First-principles data

formula	space group	case	measured	method	remark	average volume per atom [Å³ per atom]
Sc2AsTe	P63/mmc	-	-	optB88-vdW	-	23.1
Cs2HgGeSe4	I-4	-	-	PET-OMAD-S (machine-learned potential)	-	33.4
NaAlAsH	P63mc	pressure: 9 GPa	-	rSCAN	-	15.6
MgHg4Se2Te3	I-4m2	-	-	DFT-LDA	-	30.3
Pb2Fe2OS2F2	I4/mmm	biaxial ε∥ = -1%, (001) plane	-	r2SCAN meta-GGA	-	16.3
CuTe2S	Cm	-	-	HISS	-	25.0
Gd3ScO	Pm-3m	biaxial ε∥ = +2.4%, (001) plane	-	HSE06 hybrid DFT	not the ground state	25.3
ZrRuNiSi2	I-4m2	-	-	HSE06 hybrid DFT	-	14.3
CaMg6Sc	P-6m2	-	-	r2SCAN meta-GGA	-	24.6
cubic perovskite BaNbO3	Pm-3m	pressure: 5 GPa	BaNbO3 (Pm-3m) at ambient pressure: volume = 13.18 Å³/atom (diffraction)	DFT (PBEsol)	-	13.2
Mn6InGaC2	Fm-3m	-2% uniaxial strain along [001]	-	r2SCAN meta-GGA	-	12.9
BaMg2Cu2	I4/mmm	-1.5% uniaxial strain along [001]	-	DFT (PBEsol)	-	22.7
rocksalt PbTe	-	-	volume = 33.73 Å³/atom (diffraction)	N12	-	34.1
PdCu4	I4/m	+2.25% uniaxial strain along [001]	unstrained PdCu4 (P42/m): volume = 12.44 Å³/atom (diffraction)	DFT-LDA	-	11.7
quaternary Heusler MnCoNiSn	-	biaxial ε∥ = -1%, (001) plane	-	DFT (PBEsol)	-	13.1
Cd3HgMn2Te6	P3m1	-	-	SCAN+rVV10	not the ground state	33.2
RbCrS2	R3m	-	-	HSE06 hybrid DFT	-	21.6
CdCoSnSe4	I-4	-	-	MACE-MPA-0 (machine-learned potential)	not the ground state	27.6
Mg2CoPtCu4	I4/mmm	-	-	SevenNet-l3i5 (machine-learned potential)	not the ground state	13.5
LaZrCo2Si2	P-3m1	-	-	HSE06 hybrid DFT	-	17.4
CaTiPt2Sn	I-4m2	-	-	DFT (PBEsol)	-	20.3
IrSbTe	Pca21	-	-	DFT (PBEsol)	-	21.9
InGa2AlSb4	Amm2	-2% biaxial strain in the (100) plane	-	HSE06 hybrid DFT	-	29.7
wurtzite-derived Zn3MoN4	-	-	volume = 12.33 Å³/atom (295 K, diffraction)	PET-OMat-S (machine-learned potential)	-	12.5